When InB7P6As2 (space group P3m1) is calculated with DFT-r2SCAN, the near-Fermi-level density of states (DOS, window half-width ≈ 0.4 eV) is 0.106 states/eV per atom. We ran RPA@r2SCAN on V6CoPd (space group Pm-3) and found that its E_f is -0.18 eV/atom. When orthorhombic Ti2 Tl3 (space group Fdd2, #43) (+3.6% shear strain between [001] and [010]) is calculated with DFT-r2SCAN, the calculated electronic band gap is 0.00 eV. We ran rVV10 on orthorhombic Br1 O2 U1 (space group Cmcm, #63) (+0.8% uniaxial strain along [100]) (remark: doubtful: the gap is so narrow that the bands may be crossed or inverted) and found that its calculated electronic band gap is 0.05 eV. As measured, unstrained CdO (Fm-3m) has a volume of 12.95 Å³/atom (diffraction). When rock salt CdO (-4.5% uniaxial strain along [001]) is calculated with MACE-MPA-0 (machine-learned potential), the average volume per atom is 13.5 A^3/atom. When CoPd4In3 (space group P2/m) (+1.6% biaxial strain in the (001) plane, other dimensions held) is calculated with HSE12, the calculated electronic band gap is 0.00 eV. When triclinic Ga3 La4 O12 Sc1 (space group P-1, #2) (on the lattice of La4AlGa3O12) is calculated with DFT-PBEsol, the incompressibility is 212 GPa. We ran SevenNet-l3i5 (machine-learned potential) on Y4S3O4 (space group Amm2) and found that its G_Hill is 39.05 GPa, its polycrystalline Young's modulus (Hill) is 102.2 GPa, its Poisson's ratio (Hill) is 0.308, its polycrystalline longitudinal elastic wave velocity vl is 5.590 km/s, its transverse acoustic velocity vT in polycrystalline form is 2.942 km/s and its θD from the mean sound velocity is 379.0 K. When Zr3NiGa2Al3 (space group P-62m) is calculated with TM, the near-Fermi-level density of states (DOS, window half-width ≈ 0.2 eV) is 0.727 states/eV per atom. When Ti5Co2 (space group C2/c) (at 10 GPa) is calculated with HSEsol (remark: doubtful: the cell's symmetry or starting geometry may have kept it from a lower structure), the near-Fermi-level density of states (DOS, window half-width ≈ 0.4 eV) is 0.482 states/eV per atom. We ran r2SCAN+D3(BJ) on trigonal Al1 Ga7 Te8 (space group P3m1, #156) and found that its incompressibility is 25 GPa. We ran DFT-r2SCAN on monoclinic C1 Cr1 Mo1 Si2 Y2 (space group Cm, #8) and found that its a-axis length is 10.80 Å, its b-axis length is 3.769 Å, its cell parameter along the c axis is 7.062 Å, its mass per unit volume is 5.590 g cm⁻³, its mean nearest-neighbor separation is 2.264 Å and its conventional unit cell angle β is 125.5 degrees.